According to HSE06, wolframite-type nickel molybdate (P2/c, #13) (-2% (010) biaxial strain) (remark: not the ground state) has a maximum site-projected spin moment of 1.734 Bohr magnetons, an E(ε) − E(0) of 7.714 meV per atom and an average in-plane normal stress (+ tensile, − compressive) of -5.964 GPa. Experimentally, unstrained NiMoO4 (C2/m) has an ordered moment of 1.62 μB (for Ni, 1.5 K, neutron powder diffraction).
According to PBEsol, Sr2PtAl2Ga (P-6m2) has a bulk modulus of 48 GPa.
At the HSE06 level, ilmenite-type SnTiO3 (R-3) (remark: doubtful: it relaxed to a cell whose proportions differ from the given one's by over 8%) shows a calculated bandgap of 2.58 eV. Experimentally, SnTiO3 (R-3) has a band gap of 1.82 eV (powder, diffuse reflectance).
At the r2SCAN level, ordered Ba0.5Ca0.5IrN (P-4m2, #115) shows a V/N of 18.6 A^3/atom.
At the HSEsol level, BaMnP (P4/nmm, #129) (remark: doubtful: it relaxed to a cell whose proportions differ from the given one's by over 8%) shows a V/N of 28.0 A^3/atom.
According to PBEsol, CuHgInTe3 (Cm, #8) (remark: without LO-TO splitting) has a highest Γ-point phonon frequency of 183 cm^-1.
According to PBEsol, RuAl3 (Cmcm, #63) has an electron-phonon coupling constant λ of 0.439 and an electron mean free path (EMFP) at 300 K of 6.769 nm.
At the r2SCAN level, Ba2CaScSb2 (P-4m2, #115) shows a highest Γ-point phonon frequency of the simulation cell of 211.7 cm^-1.